DFT results

## Z-phase TaCrN
PBEsol results
density of states N(E) averaged over approximately EF ± 0.2 eV: 0.357 states/eV per atom
VRH shear modulus G: 186.3 GPa
VRH Young's modulus: 469.2 GPa
stiffness matrix element C11: 611.0 GPa
stiffness matrix element C12: 283.0 GPa
stiffness matrix element C13: 152.5 GPa

## orthorhombic Lu2IrCrO8 (Cmmm, orthorhombic)
r2SCAN results
mean atomic volume: 12.1 Å^3/atom

## LaMnTiSn2 (I-4m2)
r2SCAN results
remark: doubtful
computed bandgap energy: 0.00 eV

## orthorhombic Ta3Nb (Cmcm, orthorhombic)
PBEsol results
density of states N(E) averaged over approximately EF ± 0.2 eV: 1.326 states/eV per atom

## MgCo2Si (Fm-3m)
WC results
density of states N(E) averaged over approximately EF ± 0.2 eV: 0.542 states/eV per atom
Fermi velocity averaged over the Fermi surface: 2.738 10⁵ m/s

## triclinic C12H24As2Te2 (P-1, triclinic)
r2SCAN+D3(BJ) results
mean atomic volume: 10.5 Å^3/atom

## CoPd4In3 (P2/m)
HSE12 results
magnetization M: 0.00 Bohr magnetons per atom

## MnRePt6Ni (Fmm2)
PET-OMat-S (machine-learned potential) results
lowest Γ-point phonon frequency excluding acoustic modes (imaginary reported as negative): 79.04 1/cm

## monoclinic C22F14 (P2_1/c, monoclinic)
HSE06+D3 results
unit-cell edge length a: 15.45 Å
unit-cell edge length b: 4.528 Å
cell length c: 11.57 Å
crystallographic density Dx: 2.177 g/cm3
average distance from each atom to its closest neighbor: 1.345 Å
conventional unit cell angle β: 91.33 deg
measured: a = 15.51, b = 4.49, c = 11.449 Å (single crystal, single-crystal diffraction, on the paper's own axes)

## tetragonal Sr2HfNiO6 (P4/mmm, tetragonal), -1.5% biaxial strain in the (110) plane
LDA results
remark: doubtful: the average over energy may be far from the value at the Fermi level itself, and can even change the other way
density of states N(E) averaged over approximately EF ± 0.2 eV: 0.994 states/eV per atom

## orthorhombic AlSe (Pnnm, orthorhombic)
r2SCAN results
computed bandgap energy: 1.90 eV

## trigonal CdCu7O8 (P3m1, trigonal), -1% biaxial strain in the (0001) plane
r2SCAN results
strain component in the direction normal to (0001): 1.039 %

## tetragonal Zr3Au2 (I4/mmm, tetragonal)
r2SCAN results
stiffness matrix element C33: 156.5 GPa
stiffness matrix element C44: 72.44 GPa
Voigt-Reuss-Hill Poisson ratio ν_VRH: 0.309
polycrystalline longitudinal sound velocity: 4.175 km/s
speed of sound (shear waves, polycrystal): 2.193 km/s
Debye temperature from elastic constants: 266.3 K

## cubic TiTaRe4 (F-43m, cubic), on the lattice of TiTaCr4
SOGGA results
density of states N(E) averaged over approximately EF ± 0.2 eV: 0.864 states/eV per atom

## rhombohedral CsBrF6 (R-3m, rhombohedral)
optB88-vdW results
mean atomic volume: 17.7 Å^3/atom
measured: CsBrF6 (R-3): volume 17.48 Å³/atom (diffraction)

## Al2TiN3 (Cmmm)
PBEsol+DMFT results
long-time d-shell moment in the paramagnet (maximum over sites): 0.131 μB
max. d-shell μ_inst: 1.430 μB
quasiparticle mass renormalization: 1.250

## monoclinic FeCoMnNi (P2/m, monoclinic), on the lattice of FeCoPtNi
r2SCAN results
magnetization M: 2.24 Bohr magnetons per atom
measured: unstrained FeCoMnNi (fcc, Fm-3m): saturation moment per atom 0.19 μB (as-cast, not at 0 K)

## MgAl2O4 spinel
r2SCAN-L results
computed bandgap energy: 5.83 eV

## tetragonal Pd5CdSb (P4/mmm, tetragonal), on the lattice of Pd5InSb
HSE06 results
density of states N(E) averaged over approximately EF ± 0.2 eV: 0.235 states/eV per atom

## Nb4Ni3Rh (Pmmm)
HSE06 results
computed bandgap energy: 0.00 eV

## monoclinic InSe (C2/m, monoclinic), -1.5% biaxial strain in the (100) plane, other dimensions held
r2SCAN+D3(BJ) results
remark: doubtful: it relaxed to a cell whose proportions differ from the given one's by over 8%
computed bandgap energy: 1.27 eV
measured: unstrained InSe (phase not stated): band gap 1.19 eV (single crystal, 293 K)

## Y6IrO12 (R-3)
r2SCAN results
ΔEf: -3.31 eV/atom

## monoclinic CaIrCoSi2 (C2, monoclinic)
optPBE-vdW results
remark: doubtful: it includes the strain energy of another functional's geometry
ΔEf: -0.75 eV/atom

## phi-AgIn2 (I4/mcm, tetragonal), +1.5% uniaxial strain along [001]
PET-MAD-S 1.6 (machine-learned potential) results
total energy per atom referenced to zero strain: 0.800 meV per atom
σ_uniaxial (tensile > 0): 0.739 GPa

## tetragonal Ni2CuGa (P4/mmm, tetragonal)
PET-OMat-S (machine-learned potential) results
stiffness matrix element C44: 105.2 GPa
Voigt-Reuss-Hill Poisson ratio ν_VRH: 0.309
polycrystalline longitudinal sound velocity: 5.438 km/s
speed of sound (shear waves, polycrystal): 2.857 km/s
Debye temperature from elastic constants: 419.0 K

## trigonal Mg2NiO3 (P-3m1, trigonal)
r2SCAN results
magnetization M: 0.33 Bohr magnetons per atom

## orthorhombic MgV2O5 (Cmcm, orthorhombic), +2.4% uniaxial strain along [001]
r2SCAN results
remark: doubtful
hole eff. mass (directional harmonic avg.): 5.199 m₀

## tetragonal Cr4Al3 (I4/mmm, tetragonal)
PBEsol+DMFT results
long-time d-shell moment in the paramagnet (maximum over sites): 0.657 μB
max. d-shell μ_inst: 2.153 μB
quasiparticle mass renormalization: 1.581

## Cs2AgBiBr6 double perovskite
HSE06@PBE results
computed bandgap energy: 2.05 eV
measured: band gap 2.19 eV (double perovskite, earlier high-pressure experiment)

## tetragonal AuGaSe2 (P-4m2, tetragonal)
WC results
computed bandgap energy: 0.00 eV

## Zr4Pd5In (P4/mmm)
r2SCAN+SOC results
mean atomic volume: 18.5 Å^3/atom

## monoclinic Hf2SnSe6 (C2/m, monoclinic), on the lattice of Ti2SnSe6
r2SCAN+rVV10 results
average distance from each atom to its closest neighbor: 2.637 Å
Hf-site bond length averaged over the 6 nearest neighbours: 2.647 Å